First-principles data

compound & space group & system & measured & method & volume per atom [Å³/atom] \\
\hline
LuNi$_2$Si$_2$ & I4/mmm, no. 139 & [100] axis strained uniaxially by +1% & - & SOGGA & 14.1 \\
GeSn & P6$_3$mc, no. 186 & [0001] axis strained uniaxially by +1% & - & SCAN & 29.0 \\
CaCsFH$_2$ & P4/mmm, no. 123 & - & - & r2SCAN+D3(BJ)-ATM & 18.7 \\
chalcopyrite As$_2$CdSi & - & (100) plane strained biaxially by +1% & - & r²SCAN & 24.2 \\
CdCu$_2$S$_4$Ti & I$\bar{4}$2m, no. 121 & [100] axis strained uniaxially by -1.5% & - & r²SCAN & 20.0 \\
NOS$_2$ & P$\bar{1}$, no. 2 & P = 8 GPa & - & rVV10 & 14.2 \\
CaO$_3$Pd & P6$_3$22, no. 182 & - & - & PBEsol & 13.3 \\
rhombohedral Ca3SiO5 & R3m & +1% uniaxial strain along [0001] & unstrained Ca3SiO5 (R3m): volume 13.10 Å³/atom (diffraction) & PBEsol & 13.5 \\
BS & Fm-3m & - & - & rev-vdW-DF2 & 10.7 \\
Al$_5$Ga & P$\bar{3}$m1, no. 164 & - & - & LDA & 16.0 \\
L12 Pd$_3$Pt & Pm$\bar{3}$m, no. 221 & (001) plane strained biaxially by -3% & - & r²SCAN & 14.7 \\
AuBa$_2$P & R3m, no. 160 & - & - & PBEsol & 34.8 \\